formula & space group & system & functional & remark & maximum zone-center phonon frequency (no LO-TO splitting) [1/cm] & measured \\
\hline
rock-salt AgCl & Fm-3m & - & GGA-PBE & without LO-TO splitting & 99 & highest zone-centre phonon = 105 cm⁻¹ (290 K, far-infrared reflection) \\
ordered CsBr$_{0.5}$I$_{0.5}$ & #123 & - & GGA-PBE & without LO-TO splitting & 73 & - \\
willemite-II Si3N4 & I-43d & at 2 GPa & GGA-PBEsol & without LO-TO splitting & 931 & Si3N4 (beta, P63/m) at ambient pressure: highest zone-centre phonon = 1045 cm⁻¹ (ceramic, 300 K, micro-Raman) \\
Hf$_{2}$O$_{6}$PbSr & #225 & - & DFT-LDA & without LO-TO splitting & 891 & - \\
SiO2 & P6422 & +1.6% biaxial strain in the (0001) plane & PET-MAD-S 1.6 (machine-learned potential) & without LO-TO splitting & 1137 & unstrained SiO2 (P42/mnm): highest zone-centre phonon = 966.2 cm⁻¹ (Raman) \\
ordered Ga$_{0.5}$Al$_{0.5}$P$_{0.5}$Sb$_{0.5}$ & #160 & - & GGA-PBE & without LO-TO splitting & 362 & - \\
CuOSSr & #47 & - & SevenNet-0 (machine-learned potential) & without LO-TO splitting & 382 & - \\
LaBi2TiO6 & R3 & - & PET-OMat-S (machine-learned potential) & without LO-TO splitting & 630 & - \\